r²SCAN with HSE06 band edges predicts that Cl_O in BaLa2O4 in Fd-3m (in the growth limit that most favours this defect) (remark: further charges may be stable) has a defect formation energy of the +1 charge state for EF at the valence band edge of -2.68 eV.
DD-RSH-CAM gives Ca on Li's site in Li2CN2 in I4/mmm a donor level (1+/0) above Ev of 5.53 eV, a donor level (1+/0) below Ec of 1.37 eV, an acceptor level (0/1-) above Ev of 5.84 eV and an acceptor level (0/1-) below Ec of 1.06 eV.
r²SCAN with HSE06 band edges predicts that B_C in α-Al4SiC4 (Wyckoff position 2b at (1/3, 2/3, 0.21), growth conditions that minimize the defect formation energy) (remark: further charges may be stable) has a defect formation energy of the 0 charge state for EF at the valence band edge of 1.65 eV and a defect formation energy of the -1 charge state for EF at the valence band edge of 2.01 eV.
r²SCAN gives the (110) surface of TiNb5Ir2 in P-4m2 (ending in half a plane of TiNb over 2 Nb) an E_vac − EF of 3.88 eV.
HSE06 predicts that Co_Si in 2H-SiC has an emission FWHM at room temperature for hole capture in charge state -2 of 0.39 eV.
r²SCAN predicts that the (11-20) surface of NaMo3Se3 in P6_3/m (terminated by Se (out of MoSe), with Se, Mo (out of MoSe) and Mo beneath) has a mean in-plane tensile surface stress of -0.2 N/m.
r²SCAN predicts that the (101) surface of SrSc2O4 in Pnma (O-terminated, with ScO, a half-occupied layer of O and SrO beneath, from the bulk band edges) has an ionisation energy of 6.62 eV.
HSE06 gives Mn_Zn in Zn2GaPN4 in I-4 (at (0, 0, 0), Wyckoff 2a) a donor level (1+/0) above Ev of 0.51 eV and a donor level (1+/0) below Ec of 3.37 eV.
r²SCAN gives the (010) surface of KBiO2 in C2/c (ending in K over Bi) a surface energy of 0.20 J/m².
r²SCAN+rVV10 gives the (0001) surface of Ge2Sb2S5 in P-3m1 (ending in S over Ge) a shift of the outer S atoms toward the vacuum, relative to the slab midplane of 0.04 Å.
r²SCAN with HSE06 band edges predicts that Al_i in alumotantite (AlTaO4) (remark: further charges may be stable) has a zero-phonon line for hole capture in charge state +2 of 4.19 eV, a dFC (hole capture, initial charge state +2) of 0.95 eV, an avg. phonon energy (h⁺ capture at q = +2) of 88 meV, a lower limit of the Huang-Rhys parameter for hole capture at q = +2 of 10.8, a classical nonradiative hole-trapping barrier (defect charge +2 before capture) of 2.78 eV and a peak emission energy Eem for hole capture at charge +2 (if radiative) of 3.25 eV.
r²SCAN with HSE06 band edges gives Al_Mg in Cu2MgSiSe4 in Pmn2_1 (in the growth limit that most favours this defect) a formation energy ΔEf with the Fermi level at the center of the bandgap of 0.97 eV.
r²SCAN predicts that the (211) surface of A15 Mo3Si in Pm-3n (ending in Mo over MoSi) has an E_vac − EF of 4.24 eV.
r²SCAN predicts that Bi/Ta site exchange in alpha-BiTaO4 (charge: 0) has an energy cost of swapping two nearby atoms of 2.63 eV.
HSE06 gives the (10-11) surface of InAlO3 in P6_3/mmc (terminated by a half-occupied layer of In, with 2 O beneath, from the bulk band edges) a conduction band minimum below the vacuum level of 2.42 eV.
r²SCAN+rVV10 with HSE06 band edges predicts that K on B's site in h-BN in P63/mmc has an unpaired electron count at charge +1 of 3, an unpaired electron count at charge 0 of 2, an unpaired electron count at charge -1 of 1 and an unpaired electron count at charge -2 of 0.00.
r²SCAN predicts that the (001) surface of brookite TiO2 in Pbca (ending in O over O and Ti, from the bulk band edges) has an ionisation energy of 7.58 eV. Measurements on TiO2 (P42/mnm) find an ionisation energy of 7.36 eV (single crystal, (001) face, photoelectron spectroscopy).
r²SCAN with HSE06 band edges gives F on S's site in BaAl4S7 in Pmn21 (site 2a at 0 0.86 0.52, in the growth that favours it most) a defect formation energy of the +1 charge state for EF at the valence band edge of -1.61 eV and a defect formation energy of the -1 charge state for EF at the valence band edge of 4.68 eV.
HSE06 predicts that F_i migration in rhombohedral LaAlO3 (charge state +1) (remark: r2SCAN's barrier changed by +0.34 eV from the smaller supercell to the larger, so it may not be converged in the cell's size; At the highest saddle the closed shell isn't the lowest electronic state; r2SCAN's value in the smaller cell, where this and the later corrections are taken, differs from the larger cell's by 0.42 eV; In earlier runs, with structures that HSE06 relaxed itself, its barrier was 2.61 eV, so r2SCAN's may not suit this or the later methods; this method missed its lab check) has an activation energy for migration in the (0 0 1) plane of 3.12 eV.
r²SCAN with HSE06 band edges predicts that Li_Mg in Mg3As2 in Ia-3 (remark: further charges may be stable) has an acceptor level (0/1-) above Ev of 0.23 eV and an acceptor level (0/1-) below Ec of 1.82 eV.
r²SCAN+rVV10 with HSE06 band edges gives Sn on Se's site in Zr3Sn2Se8 in C2/m (site 4i at 0.11 0 0.4) (remark: further charges may be stable) a transition level (0/2-) above Ev of 0.53 eV and a transition level (0/2-) below Ec of 0.37 eV.
DD-RSH-CAM gives H_i in Mg3TeO6 in R3 (remark: further charges may be stable) a transition level (1+/1-) above Ev of 5.63 eV and a transition level (1+/1-) below Ec of 1.40 eV.
r²SCAN+rVV10 predicts that the (101) surface of InAlSb2 in I-42d (terminated by a half-occupied layer of Sb, with In beneath, from the bulk band edges) has a conduction band minimum below the vacuum level of 3.65 eV.
r²SCAN gives the (01-12) surface of delafossite CuGaO2 (O-terminated, with CuGa beneath) an energy of occupied surface states above the valence band maximum of 0.16 eV and a mean in-plane tensile surface stress of 1.6 N/m.
r²SCAN with HSE06 band edges gives As_S in KTaS5 in P2_1/c (4e site (0.45, 0.08, 0.05)) a FWHM at room temperature of the luminescence from electron capture by a centre of charge 0 of 0.43 eV.
r²SCAN with HSE06 band edges gives N_O in AgAuO2 in P2_1/c (in equilibrium with the host's decomposition products) a defect formation energy of the 0 charge state for EF at the valence band edge of 3.57 eV and a defect formation energy of the -1 charge state for EF at the valence band edge of 4.93 eV.
r²SCAN predicts that 6H-perovskite Ba3YIr2O9 has a volume of 14.5 Å^3/atom. In experiments on it, the volume is 14.62 Å³/atom (diffraction).
HSE06 predicts that the (001) surface of NpI3 in Cmcm (I-terminated, with NpI, I and I beneath, from the bulk band edges) has a conduction band minimum below the vacuum level of 4.06 eV.
r²SCAN predicts that the (001) surface of Nb4WMo3 in P4/mmm (Nb-terminated, with Mo, Nb, Mo, Nb and W beneath) has an E_vac − EF of 3.79 eV.
r²SCAN+rVV10 predicts that ScInS3 in P2_1/m has a calculated monolayer energy gap of 2.19 eV and a calculated lowest single-layer direct bandgap of 2.39 eV.
r²SCAN with HSE06 band edges gives H_i in scheelite CaWO4 (in the growth limit that most favours this defect) (remark: further charges may be stable) a defect formation energy of the +1 charge state for EF at the valence band edge of -1.80 eV, a defect formation energy of the 0 charge state for EF at the valence band edge of 2.42 eV and a defect formation energy of the -1 charge state for EF at the valence band edge of 6.54 eV.
HSE06 predicts that the (100) surface of Be4Te3Se in P-4m2 (Be2Te2-terminated, with Be2TeSe beneath, from the bulk band edges) has an ionisation energy of 5.80 eV.